SeO2 (space group I4/m)
functional: r²SCAN+rVV10
formation energy: -0.67 eV per atom
measured: SeO2 (P42/mbc): formation enthalpy -0.7787 eV/atom (298 K)

ordered Hf0.75Zr0.25O2 (space group P1)
functional: r²SCAN
formation energy: -3.79 eV per atom

KSb (space group P21/c)
functional: r²SCAN+rVV10
formation energy: -0.57 eV per atom
measured: formation enthalpy -82.42 kJ/mol (298.15 K, National Bureau of Standards selected value)

Tm11Sb2Te20 (space group P2/m)
functional: r²SCAN+rVV10
formation energy: -1.35 eV per atom

NiCu2Be2 (space group I4/mmm)
functional: r²SCAN
formation energy: -0.23 eV per atom

Rb2CrO4 (space group Pnma)
functional: r²SCAN+U
formation energy: -2.08 eV per atom
measured: formation enthalpy -1411 kJ/mol (orthorhombic, 298 K)

Ho2CoGe6 (space group Cmce)
functional: r²SCAN
formation energy: -0.53 eV per atom

Ba2TiSnO6 (space group Fm-3m)
functional: HSE06
formation energy: -2.74 eV per atom

Sc3Ag2Zn2 (space group I4mm)
functional: r²SCAN
formation energy: -0.31 eV per atom

SrCaCu2Al (space group Imm2)
functional: r²SCAN
formation energy: -0.17 eV per atom

TaVNiPt5 (space group P4/mmm)
functional: r²SCAN
formation energy: -0.55 eV per atom

Rb3InSb2 (space group Ibam)
functional: r²SCAN
formation energy: -0.57 eV per atom

SrNdON (space group P4/nmm)
functional: r²SCAN
formation energy: -2.21 eV per atom

V8Ge5C4 (space group P-6m2)
functional: r²SCAN
formation energy: -0.49 eV per atom

Zn20Si20AsN39 (space group P1)
functional: r²SCAN
formation energy: -0.91 eV per atom

Ca2CrO4 (space group Pbam)
functional: HSE06
formation energy: -2.56 eV per atom

Lu7AgGe4O20 (space group P1)
functional: r²SCAN
formation energy: -2.80 eV per atom

CaY7Si8Te24 (space group R3)
functional: r²SCAN+rVV10
formation energy: -0.87 eV per atom

L21 Co2VAl
functional: r²SCAN
formation energy: -0.44 eV per atom

LiCa2I2Cl2F (space group P-1)
functional: r²SCAN+rVV10
formation energy: -2.46 eV per atom

Mn2InSbO6 (space group R3)
functional: r²SCAN+U
formation energy: -1.91 eV per atom

Cu2MoO4 (space group P4/nbm)
functional: r²SCAN
formation energy: -1.33 eV per atom

Al(NH3)PO4 (space group P3)
functional: r²SCAN+rVV10
formation energy: -1.87 eV per atom

Sc4SbS3 (space group P63/mmc)
functional: r²SCAN
formation energy: -1.84 eV per atom

Ta5NbIr4Pt2Al4Sb2 (space group C222)
functional: r²SCAN
formation energy: -0.73 eV per atom

Mn2TiSi4O12 (space group P-1)
functional: r²SCAN+U+rVV10
formation energy: -2.86 eV per atom

La3YSi4O14 (space group P1)
functional: r²SCAN
formation energy: -3.47 eV per atom

GaBF4 (space group Pnma)
functional: r²SCAN
formation energy: -2.63 eV per atom

NaSc6Hf7N14 (space group R-3)
functional: r²SCAN
formation energy: -2.02 eV per atom

BeZnGa2As2Te2 (space group P2)
functional: r²SCAN
formation energy: -0.45 eV per atom

TaNiPd4Au4 (space group C2/m)
functional: r²SCAN
formation energy: -0.20 eV per atom

Li4CaCr3O12 (space group I-42d)
functional: r²SCAN
formation energy: -2.20 eV per atom